DFT results

According to r2SCAN+rVV10, RbAuO2 (space group Cmcm) has a volume of 20.6 Å³/atom. When RbAuO2 (Cmcm) is measured, the volume is 20.89 Å³/atom (diffraction).
According to a calculation of masses (PBEsol's bands fitted to HSE06's, without spin-orbit coupling), Ca2ThAs2Br2 (space group R-3m) (carriers: electrons) has an electron mass in HSE06, in the lightest direction of 0.39 mₑ, an electron mass in HSE06, in the heaviest direction of 2.20 mₑ, a density-of-states mass of the electrons in HSE06 of 1.69 mₑ, an assured density-of-states mass of the electrons in HSE06 of 1.69 mₑ, a complexity factor of the electrons in HSE06 of 5.6 and an assured complexity factor of the electrons in HSE06 of 5.6.